DFT results

r2SCAN+U predicts that Li2FeO2 [Immm] has a modulus of rigidity (G) of 50 GPa and a Young's modulus of 128 GPa.
r²SCAN gives PtGaSi [R-3m, rhombohedral] a crystallographic density D_x of 9.75 g/cm^3, an E_compound − E_competing phases of 26 meV per atom, an atomization energy per atom of 4.94 eV atom⁻¹ and a total DOS at the Fermi energy of 0.30 per eV per atom.
HSE gives CaSi2O5 [P-1] a calculated E_gap of 6.94 eV.
HSE06+D3 predicts that PbI2 [Ibam] has a heat of formation of -0.53 eV atom⁻¹. In experiments on PbI2 (P-3m1), the formation enthalpy is -175.5 kJ/mol (standard enthalpy quoted from a thermochemical table).
RPBE predicts that the (1 0 1) surface plane of Mo10As7 [Pm, monoclinic] (slab: large) has a N adsorption energy (RPBE) of -1.49 eV, an O adsorption energy (RPBE) of -1.23 eV and a DFT-RPBE ΔΔE_ads(N − O) of -0.26 eV.
r²SCAN predicts that Bi3In2Ga3O12 [Ia-3d, cubic] has a bulk modulus of 150 GPa.
GGA-PBEsol gives Sc6Hf2N7 [P-3m1] a bulk modulus of 204 GPa.
r²SCAN predicts that Cs8Mg32Sb3As21 [P4mm] has a modulus of rigidity (G) of 19 GPa and a Young's modulus of 47 GPa.
r²SCAN gives Sr4Y6Si6O25 [P-6] a magnetization M of 0.00 μB per atom.
r2SCAN+U predicts that PdIn11W12O48 [Cm] has a modulus of rigidity (G) of 83 GPa and a Young's modulus of 219 GPa.
r²SCAN gives TiNiZn2 [Fm-3m, cubic] a magnetization M of 0.00 μB per atom.
r2SCAN+rVV10 gives Gd5IrSb4 [I4/m, tetragonal] a heat of formation of -1.09 eV atom⁻¹.
r²SCAN gives the (22-1) surface of ScTi5N4 [P-1] an electron work function of 3.18 eV.
r²SCAN gives KZr2Pt3As3 [P3m1] a magnetization M of 0.00 μB per atom.
r²SCAN gives HfTa2MoRe4 [I4/mmm, tetragonal] a heat of formation of -0.36 eV atom⁻¹.
r²SCAN predicts that NiAsTe [P213, cubic] has a crystallographic density D_x of 7.72 g/cm^3, an E_compound − E_competing phases of 60 meV per atom, an atomization energy per atom of 3.45 eV atom⁻¹ and a total DOS at the Fermi energy of 0.48 per eV per atom.
r²SCAN gives ordered Mg0.5Zn0.5O [Pna21, orthorhombic] a heat of formation of -2.25 eV atom⁻¹.
r2SCAN+U predicts that Ga2Mo3O12 [R-3] has a magnetization M of 0.00 μB per atom.
r²SCAN predicts that Mn3Fe2Si3 [P63/mcm] has a crystallographic density D_x of 6.15 g/cm^3, an E_compound − E_competing phases of -14 meV per atom, an atomization energy per atom of 4.49 eV atom⁻¹ and a total DOS at the Fermi energy of 0.39 per eV per atom.
r²SCAN predicts that CrSnNbO6 [P42nm] has a V/N of 11.3 Å3/atom.
HSE gives 2H-copper indium oxide a calculated E_gap of 1.70 eV.
r2SCAN+rVV10 predicts that Li3Sb4O12 [P-1, triclinic] has a bulk modulus of 90 GPa.
r²SCAN predicts that TiNi4Cd [F-43m, cubic] has a bulk modulus of 185 GPa.
r2SCAN+rVV10 predicts that Sc4Cr5MoO24 [P21212, orthorhombic] has a V/N of 16.0 Å3/atom.
r²SCAN gives the (1 1 1) surface plane of CaLa2ZrO6 [Ibca, orthorhombic] an ionisation energy of 4.99 eV.
r2SCAN+U gives MnAs2O4 [C2, monoclinic] a modulus of rigidity (G) of 14 GPa and a Young's modulus of 34 GPa.
r2SCAN+rVV10 gives LiSmS2 [C2/m, monoclinic] (remark: 4f moments left out) a magnetization M of 0.00 μB per atom.
r²SCAN gives Sr4GeSe2 [I-42d, tetragonal] a heat of formation of -1.55 eV atom⁻¹.
r²SCAN predicts that a neutral Cu vacancy in Ti3CuAu2 [P21/m] has a change in total supercell magnetisation on introducing a vacancy of 0.71 μ_B.
r2SCAN+rVV10 gives Na4AlSe3 [C2/m] a crystallographic density D_x of 3.00 g/cm^3, an E_compound − E_competing phases of 38 meV per atom and an atomization energy per atom of 3.23 eV atom⁻¹.
r²SCAN gives Rh2TiIn [P4/mmm, tetragonal] (remark: the magnetic order is undecided) a magnetization M of 0.00 μB per atom.
r2SCAN+rVV10 predicts that Sc6In2N5 [P63/mmc, hexagonal] has a calculated E_gap of 0.00 eV.